| crystal | symmetry | case | experiment | functional | remark | result |
|---|---|---|---|---|---|---|
| hexagonal MoWSe4 | P-6m2 | - | Mo0.5W0.5Se2 (monolayer, P63/mmc): optical gap 1.57 eV (monolayer, 300 K, photoluminescence); MoWSe4 (alloy, P63/mmc): smallest direct gap 1.56 eV (optical absorption at room temperature) | HSE06+D3 | - | computed Eg (direct) 1.86 eV; computed band gap including spin-orbit coupling 1.06 eV; crystal density 8.73 g/cm^3; energy relative to competing phases 2 meV atom⁻¹ |
| hexagonal MoN | P-6m2 | - | MoN (P63mc): shear modulus 190 GPa (ultrasonic sound velocities) | r²SCAN | - | G 224 GPa; E 560 GPa |
| monoclinic AuSbS2 | C2/c | - | - | HSE | - | computed Eg (direct) 2.09 eV; computed band gap including spin-orbit coupling 2.00 eV |
| cubic Nd3SrTe4 | Pm-3m | - | - | r²SCAN | - | minimum plasma frequency over polarization directions 4.79 eV; plasma frequency anisotropy ωp,mid/ωp,max along the principal axes 1; solar absorption efficiency of a flat surface 51 %; visible light transmittance of a film 10 nm thick 88 %; Q_LSP (−ε′/ε″) at 633 nm 0.00; reflectance at 633 nm 17 % |
| Ba9AgCd4Sb9 | Pmc21 | - | - | r2SCAN+rVV10 | - | bulk modulus K 36 GPa |
| orthorhombic BaN2 | Pbcn | - | - | r²SCAN | - | G 14 GPa; E 38 GPa |
| tetragonal BeSi5C4N2 | P-4m2 | - | - | HSE | - | computed Eg (direct) 2.65 eV |
| cubic Ga3Ni3Si4(111) surface | Im-3m | no spin | - | r²SCAN | - | γ_surf 1.00 J m-2 |
| LiBe4V3N8 | P-4 | - | - | r²SCAN | - | volume 9.1 A^3/atom |
| Rb4Pt3S5 | Fmmm | temperature: 600 | - | r²SCAN | - | maximum directional lattice thermal conductivity at 600 K from the Boltzmann transport equation with r2SCAN 1.01 W/mK; κL (avg., isotopically pure, 600 K, r2SCAN-BTE) 0.62 W/mK; four-phonon scattering rate of heat-carrying phonons normalized to their total rate at 600 K (Boltzmann equation, r2SCAN functional) 20.8 %; phonon mean-free-path at a normalised accumulated thermal conductivity of 0.5 at 600 K (Peierls–Boltzmann equation, r²SCAN) 4.8 nm; BTE-calculated LTC along the a axis at 600 K using r2SCAN 0.51 W/mK; lattice contribution to the thermal conductivity along b at 600 K (Boltzmann transport, r2SCAN meta-GGA) 1.01 W/mK |
| half-Heusler ScNiSb | F-43m | - | - | HSE | - | computed Eg (direct) 1.55 eV |
| hexagonal ScAgO2 | P6_3/mmc | - | - | HSE | - | magnetization M 0.00 μB per atom |
| Cs2NiTe2 | C2 | - | - | r2SCAN+rVV10 | - | largest local moment 1.22 Bohr magnetons; saturation magnetic polarisation Js 0.00 T |
| orthorhombic AlSrSi5 | Pnma | - | - | r²SCAN | - | G 54 GPa; E 131 GPa |
| monoclinic GaKTe2 | C2/c | - | - | HSE | - | computed Eg (direct) 2.12 eV |
| orthorhombic Y2BaS4 | Pnma | - | - | HSEsol, of the electrons alone, at long wavelengths | - | optical anisotropy Δn 0.053; refractive index (RI) 2.323 |
| monoclinic La2LuB3O9 | P2_1/c | temperature: 300 | - | Boltzmann equation in r2SCAN | - | mean relative phonon linewidth at 300 K (r2SCAN) 2.4 %; off-diagonal share of the lattice thermal conductivity at 300 K from r2SCAN Boltzmann transport 22.22 % |
| HfRhBi | Pnma | - | - | Meep, on r2SCAN | - | WGP ER (λ = 365 nm) 33.6 dB; WGP transmittance at 365 nm 65 % |
| monoclinic Rb3Ba2W2O12As | P2_1/m | - | - | r2SCAN0 | without LO-TO splitting | highest Γ-point phonon frequency 990 cm⁻¹ |
| zinc-blende YN | - | - | YN (Fm-3m): smallest direct gap 1.45 eV (powder, optical absorption edge), band gap 1.5 eV, density 5.89 g/cm³ (X-ray density) | HSE | - | computed Eg (direct) 3.26 eV; computed band gap including spin-orbit coupling 3.03 eV; crystal density 4.71 g/cm^3; energy relative to competing phases 287 meV atom⁻¹ |
| LuScH2O2 | P-4m2 | - | - | r²SCAN | - | bulk modulus K 151 GPa |
| hexagonal DyHS | P-6m2 | - | - | r2SCAN+rVV10 | 4f levels left out | computed Kane energy at the minimum direct band gap 11.45 eV |
| cubic GaPt2(100) surface | Fm-3m | - | - | r²SCAN | - | γ_surf 1.70 J m-2 |
| monoclinic BeB2S4 | Pc | - | - | r²SCAN | - | crystal density 2.64 g/cm^3; energy relative to competing phases 42 meV atom⁻¹; cohesive energy per atom 4.66 eV atom⁻¹ |